YLuF₂Cl₄ (C2, #5)
functional: DFT (r2SCAN)
max. Γ phonon freq. (computed cell): 476.5 cm-1
E_mix (ref. LuFCl₂ and YFCl₂, both C2/c): 0.506 meV per atom

AuGeAs (P3m1, #156)
functional: hybrid DFT (HSE06)
theoretical bandgap: 0.00 eV

Zr₂As (I4/mmm, #139), at p = 16 GPa
functional: SevenNet-l3i5 (machine-learned potential)
average volume per atom: 17.9 A^3/atom

4H-SnS2 (P63mc), +1% biaxial strain in the (0001) plane
functional: HSE06+D3(BJ)
theoretical bandgap: 2.08 eV
measured: unstrained SnS2 (4-layer polytype, P63mc): band gap = 2.22 eV (optical absorption)

In₃GaAs₃Sb (Pm, #6), -0.75% [001] uniaxial strain
functional: DFT-PBEsol
theoretical bandgap: 0.00 eV

ScSF (P4/nmm, #129)
functional: r2SCAN+SOC
average volume per atom: 13.7 A^3/atom

AgAlSe2 (P42/m)
functional: r2SCAN0
theoretical bandgap: 4.41 eV
measured: AgAlSe2 (chalcopyrite, I-42d): band gap = 2.55 eV

NbZrCN (R3m, #160)
functional: PBEsol+DMFT
maximum long-time d-shell magnetic moment in the paramagnetic phase: 0.077 μ_B
largest unscreened (instantaneous) d-shell local moment: 1.641 μ_B
m*/m_band: 1.058

CrP (I4₁md, #109)
functional: PBEsol+DMFT
maximum long-time d-shell magnetic moment in the paramagnetic phase: 0.329 μ_B
largest unscreened (instantaneous) d-shell local moment: 1.883 μ_B
m*/m_band: 1.342

BaSrCo₂Ga₂Sn₄ (Amm2, #38)
functional: DFT (r2SCAN)
remark: without LO-TO splitting
highest Γ-point phonon frequency: 250 cm-1

Ba₂ZnF₆ (P3̄m1, #164)
functional: DFT (r2SCAN)
average volume per atom: 14.5 A^3/atom

BeH₂ (I4̄2d, #122)
functional: DFT (r2SCAN)
a-axis lattice constant: 4.000 Å
cell length c: 6.046 Å
crystallographic density D_x: 0.757 g cm⁻³
mean nearest-neighbour (NN) spacing: 1.426 Å
shortest H–neighbor distance in the first coordination shell: 1.426 Å
d_max from H to its first coordination shell: 1.426 Å
measured: BeH2 (amorphous): density = 0.65 g/cm³ (298 K)

K₂Li₂TiS₄ (C222, #21)
functional: DFT (LDA)
hole effective mass (harmonic mean over directions): 0.902 mₑ

ZrAl₂Ga (P4/mmm, #123)
functional: DFT (r2SCAN)
intrinsic resistivity at 300 K: 13.3 μΩ·cm

Ge (Cmcm, #63)
functional: DFT (r2SCAN)
crystallographic density D_x: 4.896 g cm⁻³
mean nearest-neighbour (NN) spacing: 2.442 Å
a-axis lattice constant: 4.009 Å
lattice parameter b: 11.17 Å
cell length c: 13.21 Å
avg. NN distance at the Ge site (4 neighbors): 2.462 Å
measured: Ge (diamond cubic, Fd-3m): density = 5.36 g/cm³

FrCsAgScCl6 (F-43m)
functional: DFT (r2SCAN)
static ε_r: 8.6